First-principles data

crystal, symmetry, system, theory, remark, result, expt.
cerium tritelluride, "Cmcm, No. 63", "2D sheet, 1-layer", PBE+D3(BJ), -, largest spin moment on one atom 0.708 μB, -
B19GeAl4Sb24, P3m1, -, DFT-PBEsol, -, density of states within about 0.4 eV of the Fermi level 0.141 states/eV per atom, -
ZrGeTe, P4/nmm, -, DFT-PBEsol, -, lattice constant a 3.843 Å; lattice constant c 8.562 Å, "a = 3.866, c = 8.599 Å (tetragonal ZrSiS-type, single crystal, X-ray diffraction)"
In, Im-3m, "(111) surface, 5.5 Å film", DFT-r2SCAN, doubtful: it includes the strain energy of another functional's geometry, surface energy 0.34 J/m², "In (phase not stated): mean surface energy = 0.674 J/m² (high temperature, printed temperature unit doubtful)"